Simulation summary

NbNiPt (C2/c), +4.5% biaxial strain in the (001) plane by PET-MAD-S 1.6 (machine-learned potential) => lowest zone-center optical phonon frequency (negative if imaginary) 76.13 cm-1
Al$_2$GaB$_6$ (R-3m) by vdW-DF-cx+SOC => DOS near E$_F$ (about ±0.2 eV) 0.128 states/eV per atom
InGa$_2$P$_2$Sb (Cm) by SOGGA => volume per atom 24.1 Å³ per atom
V$_2$TiReS$_8$ (Pmm2) by HSE06+D3(BJ) => DOS near E$_F$ (about ±0.4 eV) 0.088 states/eV per atom, spin polarisation in the vicinity of the Fermi level 42.67 %, maximum site-projected spin moment 0.930 μ_B
B$_2$NP (I-42d), +2% uniaxial strain along [100], other dimensions held by GGA-PBEsol => calculated direct gap E$_g$,dir 2.046 eV
Ga$_3$AlP$_4$ (P3m1) by r²SCAN+D3(BJ) => heat of formation -0.55 eV atom⁻¹
PdIn$_2$SnBi (P3m1) by SG4 => lowest zone-center optical phonon frequency (negative if imaginary) 58.34 cm-1
InAlO$_3$ (R3c) by LDA (remark: doubtful: it includes the strain energy of another functional's geometry) => heat of formation -2.68 eV atom⁻¹
AgCuHgGeSe$_4$ (I-4) by HSE => calculated energy band gap 0.43 eV
InHgBi$_2$As$_2$ (Pm) by LDA => DOS near E$_F$ (about ±0.2 eV) 0.420 states/eV per atom
1T-VTe2 (P-3m1) by r²SCAN+D3(BJ) => volume per atom 25.6 Å³ per atom; vs experiment: VTe2 (C2/m): volume 24.47 Å³/atom (diffraction)
LaSc$_2$InN (P4/mmm) by r²SCAN => electron-phonon resistivity at 300 K 41.2 uOhm cm
Cd$_4$HgTe$_5$ (R3m), +4.5% shear strain between [11-20] and [0001] by PET-MAD-S 1.6 (machine-learned potential) => lowest zone-center optical phonon frequency (negative if imaginary) 17.78 cm-1
HfRuIrAl (F-43m), on the lattice of TiRuIrAl by PET-OMat-S (machine-learned potential) => lowest zone-center optical phonon frequency (negative if imaginary) 196.8 cm-1
HfTi$_3$P$_2$ (I4mm) by GGA-PBEsol => elastic stiffness constant C$_{33}$ 337.6 GPa, elastic stiffness constant C$_{44}$ 90.11 GPa, Hill-averaged Poisson ratio 0.270, polycrystalline longitudinal elastic wave velocity v$_l$ 6.366 km/s, transverse acoustic velocity v$_T$ in polycrystalline form 3.573 km/s, elastic Debye temperature θ$_D$ 479.9 K
BeO (P42/mnm), +3% biaxial strain in the (110) plane by optPBE-vdW => calculated direct gap E$_g$,dir 6.698 eV; vs experiment: unstrained BeO (P63mc): band gap 10.6 eV